Task: estimate the r2SCAN meta-GGA result for In6GaAs6Sb (space group Cm).
Answer: unit-cell edge length a 18.90 Å, b 4.312 Å and cell length c 10.59 Å

Task: estimate the r2SCAN meta-GGA result for Ir2Pt (space group Cmcm).
Answer: unit-cell edge length a 3.864 Å, b 11.66 Å and cell length c 3.876 Å

Q: What does r2SCAN meta-GGA give for In2AsSb (space group Pmc21)?
A: The unit-cell edge length a is 4.467 Å, the b is 7.741 Å and the cell length c is 7.353 Å.

Task: estimate the HSE06 hybrid DFT result for Sb substituting for Zn in Sr2ZnO2I2 (space group C2/m) (1 in 6).
Answer: unit-cell edge length a 11.85 Å, b 4.176 Å, cell length c 8.612 Å, average distance from the dopant site to its 2 nearest neighbors 2.126 Å and relative change in mean atomic volume 1.440 %

As measured, CeSeF (P4/nmm) has a = 4.09 Å (powder XRD).
Q: What does DFT (PBEsol) give for CeSeF (space group P4/nmm)?
A: The unit-cell edge length a is 3.989 Å, the cell length c is 7.136 Å, the volumetric mass density is 6.965 g cm⁻³, the ⟨dNN⟩ is 2.688 Å and the mean nearest-neighbour (NN) distance of selenium for a coordination number of 13 is 3.218 Å.

Task: estimate the r2SCAN meta-GGA result for Sr2Pd2Ag (space group P4/mbm).
Answer: unit-cell edge length a 7.624 Å and cell length c 4.249 Å

Q: What does DFT (PBEsol) give for Si on the P site in hexagonal tricopper phosphide (1 of 6 replaced)?
A: The unit-cell edge length a is 6.848 Å, the cell length c is 7.110 Å, the average distance from the dopant site to its 8 nearest neighbors is 2.390 Å and the relative change in mean atomic volume is 0.020 %.

Q: What does r2SCAN meta-GGA give for Be substituting for C in C (space group Fd-3m) (1 in 54)?
A: The unit-cell edge length a is 3.579 Å, the average distance from the dopant site to its 4 nearest neighbors is 1.674 Å and the relative change in mean atomic volume is 1.341 %.

Q: What does DFT (PBEsol) give for Au substituting for Ag (next to 4 Ag, 5 Co and 3 Cu) in Co2Ag2Cu3 (space group Cm) (1 in 10)?
A: The unit-cell edge length a is 8.562 Å, the b is 2.642 Å, the cell length c is 7.892 Å, the average distance from the dopant site to its 12 nearest neighbors is 2.666 Å and the relative change in mean atomic volume is 0.146 %.

Q: What does r2SCAN meta-GGA give for Cd substituting for Cu in ZrAuCu (space group P-6m2) (1 in 12)?
A: The unit-cell edge length a is 4.526 Å, the cell length c is 2.883 Å, the average distance from the dopant site to its 11 nearest neighbors is 2.934 Å and the relative change in mean atomic volume is 0.631 %.

Task: estimate the HSE06+D3 result for Na on the Li site in LiH3NI (space group P21) (1 of 12 replaced).
Answer: unit-cell edge length a 4.527 Å, b 6.005 Å, cell length c 7.485 Å, average distance from the dopant site to its nearest neighbor 2.328 Å and relative change in mean atomic volume 1.995 %

Experiment gives Ti2Sn (P63/mmc) a = 4.65 Å (hP6).
Task: estimate the r2SCAN meta-GGA result for Ti2Sn (space group P63/mmc).
Answer: unit-cell edge length a 4.730 Å and cell length c 5.621 Å

Task: estimate the DFT (PBEsol) result for Rh4Ni (space group Immm).
Answer: unit-cell edge length a 2.655 Å, b 3.707 Å, cell length c 13.16 Å, volumetric mass density 12.06 g cm⁻³, ⟨dNN⟩ 2.583 Å and shortest interatomic distance 2.539 Å

Task: estimate the DFT (PBEsol) result for Cu on the Fe site in epsilon-iron monosilicide (1 of 16 replaced).
Answer: unit-cell edge length a 4.412 Å, average distance from the dopant site to its 13 nearest neighbors 2.546 Å and relative change in mean atomic volume 0.598 %

Q: What does r2SCAN meta-GGA give for Ru on the Rh site in ScRh2NiB (space group P4/mmm) (1 of 12 replaced)?
A: The unit-cell edge length a is 4.100 Å, the cell length c is 3.856 Å, the average distance from the dopant site to its 2 nearest neighbors is 2.046 Å and the relative change in mean atomic volume is 0.007 %.

Q: What does r2SCAN meta-GGA give for CdSn4Se5 (space group I4/m)?
A: The unit-cell edge length a is 9.425 Å, the cell length c is 5.994 Å, the volumetric mass density is 6.126 g cm⁻³, the ⟨dNN⟩ is 2.878 Å and the shortest interatomic distance is 2.849 Å.